DFT results

Y8Ru2CoNi in P422, #89; MACE-MPA-0 (machine-learned potential); volume: 24 Å³ per atom
La3Zn2Sn2 in Immm; r²SCAN; lattice constant a: 4.474 Å; lattice constant b: 4.632 Å; lattice constant c: 19.38 Å; density: 6.491 g/cm³; mean distance to the nearest neighbour: 2.888 Å; mean distance from Zn to its 3 nearest neighbours: 2.607 Å
Pb2Sn2HgS5 in Cm, #8; PBEsol; elastic Debye temperature: 218.8 K
ZrTiS4 in Imma, #74; r2SCANh (remark: doubtful: it includes the strain energy of another functional's geometry); energy of mixing from TiS2 and ZrS2 in the Fd-3m structure: 13.73 meV/atom
Ti in Ibam, #72; PBEsol+DMFT; largest lasting moment of a d shell in the paramagnet: 0.155 μB; largest instantaneous moment of a d shell: 1.684 μB; mass enhancement of the quasiparticles: 1.207
InB2P3 in P3m1, #156; PBEsol; energy of formation: -0.1 eV per atom
BaAg2S2 in P-3m1, #164; HSE06; calculated smallest direct gap: 1.994 eV
LaScNi2Sn2 in P-3m1; r²SCAN; lattice constant a: 4.444 Å; lattice constant c: 7.344 Å; density: 7.120 g/cm³; mean distance to the nearest neighbour: 2.753 Å
As2OSeS in P1, -2.4% biaxial strain in the (010) plane; rVV10; energy relative to the unstrained cell: 2.560 meV/atom; mean in-plane stress, positive in tension: -0.820 GPa
ZrSn3S6Se2 in R-3m, on the lattice of TiSn3S6Se2; LC-ωPBE+SOC; calculated smallest direct gap: 5.709 eV
ScAg2Ga in P4/mmm, #123; PET-OMAD-S (machine-learned potential); volume: 18 Å³ per atom
Bi2Se2Te in Cm, #8; rVV10; calculated band gap: 0.2 eV [experimental value: Bi2Se2Te (alloy, R-3m): band gap 0.25 eV (ARPES at 10-80 K)]
Ba3SrTa2O9 in P-3m1, #164, (0001) in-plane biaxial strain of +2%; r²SCAN; strain normal to the (0001) plane: -2.302 %
Sn2TeSe4S2 in C2, #5; AFQMC; cohesive energy: 3.088 eV/atom
CoC2N2S2 in C2/m, #12; optB88-vdW+U; volume: 16 Å³ per atom [experimental value: volume 16.72 Å³/atom (300 K, diffraction)]
PbTiAlSnO6 in Pm, #6; r²SCAN; energy of formation: -2.3 eV per atom
Ti4CuC2Sb in P-6m2, #187; HSE06; density of states within about 0.2 eV of the Fermi level: 0.534 states/eV per atom
Pt7Ni2 in P-31m, #162; vdW-DF-cx; density of states within about 0.2 eV of the Fermi level: 1.639 states/eV per atom; spin polarisation near the Fermi level: -40.66 %; largest spin moment on one atom: 0.866 μB
GaAl2SbP2 in Cm; PET-MAD-S 1.6 (machine-learned potential); energy of formation: -0.5 eV per atom
SrPt2Al9 in P6/mmm, #191; r2SCAN+rVV10; volume: 19 Å³ per atom
Na2Tl3Br5 in C2/m, #12; rev-vdW-DF2; hole mass (harmonic mean over directions): 1.006 m_e
HfTh2O3I6 in Cm, #8; rVV10; bulk modulus: 45 GPa
Cd4Hg2Se4TeS in Cm, #8; optB88-vdW; energy of formation: -0.4 eV per atom
Co4NiAu in P4/mmm, #123; r²SCAN; lowest optical phonon at the zone centre (negative if imaginary): 67.55 cm⁻¹
YbNi2Si2 in I4/mmm, #139; PBEsol (remark: doubtful: two programs disagree under PBEsol); density of states within about 0.2 eV of the Fermi level: 1.384 states/eV per atom
Mo4ZrN4 in I4/m, #87; TM (remark: doubtful: it includes the strain energy of another functional's geometry); energy of formation: -0.6 eV per atom
Pb4Ge2SeTe5 in P3m1, #156; PBEsol; calculated smallest direct gap: 0.516 eV
Ca3Mg3Ge2O2 in Fmm2, #42; r²SCAN; energy of formation: -1.4 eV per atom
Hg2Zn2Se3Te in Cm; Stillinger-Weber (force field); volume: 27 Å³ per atom
ZrGe2S2Se4 in C2, #5, in the ZrHf2S2Se4 lattice; rev-vdW-DF2; density of states within about 0.2 eV of the Fermi level: 0.325 states/eV per atom
CsTaOBr4 in C2, #5; r²SCAN; energy of formation: -1.9 eV per atom
NbVTa2 in Fm-3m, #225, in the NbVMo2 lattice; r²SCAN; calculated band gap: 0.0 eV